Calculated properties

zinc-blende BeS (F-43m) was studied in r2SCAN+rVV10, where its ρ equals 2.38 g/cm3, its energy relative to competing phases equals -1237 meV/atom and its cohesive energy E_c equals 4.72 eV per atom. In experiments on BeS (F-43m), the density is 2.36 g/cm³ (cubic, 298 K) and the cohesive energy is 824 kJ/mol (heats of formation).
Within DFT (r2SCAN), Ca2As3 (P2/c, monoclinic) is found to have a net spin moment of 0.00 Bohr magnetons per atom.
Sr2Rh (Fm-3m, cubic) was studied in DFT (r2SCAN), where its cell volume per atom equals 32.2 Å³/atom.
ScNbN2 (R-3m, rhombohedral) was studied in DFT (r2SCAN), where its calculated energy gap equals 0.00 eV.
Within hybrid DFT (HSE06), MnTi3Se6 (R-3) is found to have a calculated energy gap of 0.49 eV.
Nb2CS MAX phase (P6_3/mmc, hexagonal) (compare: mixture) was studied in BEEF-vdW, where its E_f (BEEF-vdW) equals -0.793 eV per atom, its σ(ΔE_f) over the BEEF-vdW ensemble equals 0.158 eV per atom, its ensemble error estimate for the energy with respect to the mixture of competing phases equals 22 meV/atom and its fraction of the ensemble in which it is lower in energy than the mixture of competing phases equals 21 %.
Within DFT (r2SCAN), Pd3PtCu6 (P21/m) is found to have a cell volume per atom of 12.9 Å³/atom.
Within r2SCAN, harmonic, SrWN3 (C2/m, monoclinic) is found to have a lowest zone-centre optical mode frequency calculated with r2SCAN (negative if imaginary) of 77 1/cm, a frequency of the top phonon branch at Γ at the r2SCAN level, ignoring LO-TO splitting of 1231 1/cm, a r2SCAN frequency of the softest cell-doubling mode (imaginary shown as negative) of -92 1/cm, a phonon ω_min (r2SCAN, negative if imaginary, else 0) of -92 1/cm and a max. phonon freq. (r2SCAN) of 1263 1/cm.
Within DFT (r2SCAN), the (111) surface of beta-Ti3Au (Pm-3n, cubic) is found to have a workfunction of 3.55 eV.
Within r2SCAN+U, BiCo2O6 (P-31m, trigonal) is found to have a bulk modulus B of 192 GPa.
La4AsTe3 (Cmmm, orthorhombic) was studied in r2SCAN+rVV10, where its elastic shear modulus equals 32 GPa and its modulus of elasticity equals 82.2 GPa.
K2ZnTe2 (Ibam, orthorhombic) was studied in DD-r2SCANH with spin-orbit coupling, where its calculated energy gap equals 3.32 eV. When K2ZnTe2 (Ibam) is measured, the band gap is 3.0 eV (powder, optical).
Ge3SiTe4 (Pm-3m, cubic) was studied in r2SCAN+rVV10, where its cell volume per atom equals 25.6 Å³/atom.
ZnAlSbTe (Pmn2_1, orthorhombic) was studied in hybrid DFT (HSE06), where its calculated E_g (direct) equals 2.22 eV.
Within r2SCAN+rVV10, the (031) surface of AgZnInTe3 (C222_1, orthorhombic) is found to have an E_surf of 0.44 J/m^2.
ScV3O9 (C2/c) was studied in DFT (r2SCAN), where its elastic shear modulus equals 24 GPa and its modulus of elasticity equals 58 GPa.
Within hybrid DFT (HSE06), CsSnSbTe3 (P2_1/m, monoclinic) is found to have a calculated energy gap of 1.09 eV.
Within r2SCAN+U, AlVO3 (R3c, rhombohedral) is found to have a bulk modulus B of 233 GPa.
Within G0W0 from r2SCAN (with r2SCAN's spin-orbit coupling added), Na3TlF6 (P2_1/c, monoclinic) is found to have a calculated spin-orbit-corrected G0W0 minimum direct gap of 7.59 eV and a calculated G₀W₀+SOC gap difference E_g(direct) − E_g(fundamental) of 0.00 eV.
The (101) surface of TaGaAl2 (I4/mmm, tetragonal) was studied in DFT (r2SCAN), where its E_surf equals 1.87 J/m^2.
Within DFT (r2SCAN), TiS (P6_3/mmc, hexagonal) is found to have a net spin moment of 0.00 Bohr magnetons per atom.
Li2PtGa (F-43m, cubic) was studied in DFT (r2SCAN), where its ρ equals 8.50 g/cm3, its energy relative to competing phases equals -46 meV/atom, its cohesive energy E_c equals 3.61 eV per atom and its D(E_F) equals 0.33 per eV per atom.
Within DFT (r2SCAN), Sc2FeRu2Rh3B2 (Pbam) is found to have a ρ of 8.65 g/cm3, an energy relative to competing phases of 21 meV/atom, a cohesive energy E_c of 6.10 eV per atom and a D(E_F) of 0.35 per eV per atom.
The (100) surface of LaRhPdGe2 (P4/nmm, tetragonal) was studied in DFT (r2SCAN), where its workfunction equals 3.96 eV.